First-principles data

vacancy-ordered double perovskite rubidium hafnium chloride
functional: PET-OMat-S (machine-learned potential)
remark: without LO-TO splitting
highest Γ-point phonon frequency: 321 cm^-1

TaSi<sub>7</sub>C<sub>8</sub> (space group P3m1)
functional: PBE
calculated bandgap: 0.00 eV

SnNbPb<sub>2</sub>O<sub>6</sub> (space group P4/mmm)
functional: MACE-MPA-0 (machine-learned potential)
remark: without LO-TO splitting
highest Γ-point phonon frequency: 587 cm^-1

NbTaN<sub>2</sub> (space group P-6), +3% uniaxial deformation along [0001]
functional: PET-OMAD-S (machine-learned potential)
volume: 11.5 Å³ per atom

Hf2WTi2C5 (space group R3m), +0.75% uniaxial strain along [1-100]
functional: MACE-MPA-0 (machine-learned potential)
volume: 11.2 Å³ per atom

Zr6VTe2 (space group P-62m)
functional: SevenNet-0 (machine-learned potential)
volume: 22.5 Å³ per atom

YRbCs<sub>2</sub>F<sub>6</sub> (space group Fm-3m)
functional: LDA
volume: 20.7 Å³ per atom
measured: volume 22.29 Å³/atom (diffraction)

BiSbSTe2, sheet
functional: HSE03
remark: doubtful
EA: 4.75 eV

Li2HfO3 (space group C2/m)
functional: PET-OMAD-S (machine-learned potential)
volume: 10.5 Å³ per atom

CsCl-type ruthenium aluminide
functional: PET-OMat-S (machine-learned potential)
volume: 13.6 Å³ per atom
measured: volume 13.39 Å³/atom (diffraction)

Sn<sub>2</sub>TiSSe<sub>5</sub> (space group P3m1), [11-20] axis strained by +3%, remaining dimensions unchanged
functional: LDA
strain-induced change in total energy: 7.365 meV per atom
axial stress under uniaxial loading (tensile positive): 3.383 GPa

PtCo<sub>5</sub>Fe<sub>6</sub> (space group Pmmm)
functional: SevenNet-l3i5 (machine-learned potential)
remark: doubtful: it relaxed to a cell whose proportions differ from the given one's by over 8%
volume: 11.5 Å³ per atom

zinc-blende AlP (space group F-43m)
functional: GFN1-xTB (tight binding)
volume: 21.5 Å³ per atom

CuAu-ordered AlGaN<sub>2</sub>, under biaxial strain of -1.5% in the (110) plane
functional: PET-OMat-S (machine-learned potential)
volume: 11.0 Å³ per atom

Ni8GeSi3 (space group Pm), -2.4% uniaxial strain along [001]
functional: PBE
remark: doubtful
strain-induced change in total energy: 4.022 meV per atom

Sn4S5Se3, sheet, +2.4% biaxial strain in its plane
functional: PBEsol
remark: doubtful
ionization energy: 6.33 eV

NiCo<sub>2</sub>PtB<sub>4</sub> (space group Pm), (100) plane strained biaxially by -1.5%, remaining dimensions unchanged
functional: r2SCAN
calculated bandgap: 0.00 eV

Mg2YVO6 (space group Cc), constrained to the Mg2InVO6 lattice
functional: PBE
mean nearest-neighbor separation: 1.900 Å
avg. NN distance at the Y site (4 neighbors): 2.148 Å

GaB<sub>3</sub>N<sub>2</sub>P<sub>2</sub> (space group Imm2), under biaxial strain of -0.8% in the (010) plane
functional: PBE0
calculated bandgap: 2.74 eV

titanium(III) oxychloride (TiOCl), sheet, fixed VOCl cell
functional: PW91
workfunction: 5.26 eV

AlPtMo<sub>6</sub> (space group Pm-3), +1% uniaxial deformation along [001]
functional: SevenNet-0 (machine-learned potential)
strain-induced change in total energy: 1.781 meV per atom
axial stress under uniaxial loading (tensile positive): 3.640 GPa

Ti2BSn (space group P63/mmc)
functional: PET-OMat-S (machine-learned potential)
E<sub>f</sub>: -0.52 eV per atom

cadmium metasilicate (CdSiO<sub>3</sub>) (space group R32)
functional: WC
volume: 10.3 Å³ per atom
measured: CdSiO3 (P21/c): volume 12.62 Å³/atom (293 K, diffraction)

Al<sub>2</sub>B<sub>4</sub>N<sub>5</sub>As (space group Amm2)
functional: rev-vdW-DF2
E<sub>f</sub>: -0.50 eV per atom

InOCl, sheet
functional: WC
calculated lowest direct bandgap: 2.976 eV

BiLiO<sub>2</sub> (space group R-3m)
functional: PBE+D3(BJ)
remark: doubtful: the cell is unstable against strain in DFT
Hill shear modulus: 17.87 GPa
Young's modulus (Voigt–Reuss–Hill average): 49.60 GPa
elastic constant C<sub>11</sub>: 146.5 GPa
elastic constant C<sub>12</sub>: 73.28 GPa
elastic constant C<sub>13</sub>: 39.48 GPa
elastic constant C<sub>33</sub>: 94.00 GPa

Sn2HfS6 (space group P-3m1), -3% biaxial strain in the (0001) plane, other dimensions held
functional: PBE+D3(BJ)
reciprocal of the direction-averaged inverse hole effective mass: 0.376 m_0
strain-induced change in total energy: 22.56 meV per atom
avg. in-plane stress (+ = tension): -5.681 GPa

anatase titanium dioxide, under biaxial strain of -1% in the (110) plane
functional: RPBE
calculated lowest direct bandgap: 2.346 eV
measured: unstrained TiO2 (anatase, I41/amd): smallest direct gap 3.5 eV

NiAs-type PtSb (space group P6<sub>3</sub>/mmc), under biaxial strain of +2% in the (0001) plane
functional: PBE
volume: 22.0 Å³ per atom
measured: unstrained PtSb (P63/mmc): volume 20.10 Å³/atom (diffraction)

Fe<sub>3</sub>Sb (space group Pm-3m)
functional: PBE
volume: 14.4 Å³ per atom

Ga<sub>2</sub>InScO<sub>6</sub> (space group R3), under biaxial strain of -1.5% in the (0001) plane
functional: PBEsol
remark: doubtful
reciprocal of the direction-averaged inverse hole effective mass: 2.049 m_0

V<sub>3</sub>Al<sub>3</sub>P<sub>8</sub> (space group R3)
functional: PET-OMat-S (machine-learned potential)
elastic constant C<sub>44</sub>: 16.29 GPa